{"compound": "GaScTe₂H₂", "space_group": "Pmm2", "method": "PET-MAD-S 1.6 (machine-learned potential)", "volume [Å³ per atom]": 19}
{"compound": "GaS", "space_group": "P6₃/mmc", "system": "initialized in the NiAs-type phase", "experiment": "GaS (2H beta layered hexagonal, P63/mmc): band gap = 2.58 eV (300 K, optical absorption)", "method": "r2SCAN meta-GGA", "calculated band gap [eV]": 0.0}
{"compound": "Ni₂CoSi₆", "space_group": "Immm", "system": "ε_biax = +3% in the (001) plane", "method": "PET-OMat-S (machine-learned potential)", "energy relative to the unstrained cell [meV/atom]": 15.30, "mean in-plane stress, positive in tension [GPa]": 6.218}
{"compound": "WS₂", "space_group": "P6₃/mmc", "system": "+4.5% shear, axes [112̄0] and [0001]", "experiment": "unstrained WS2 (2H, P63/mmc): band gap = 1.3 eV (indirect)", "method": "GFN1-xTB (tight binding)", "calculated band gap [eV]": 1.8}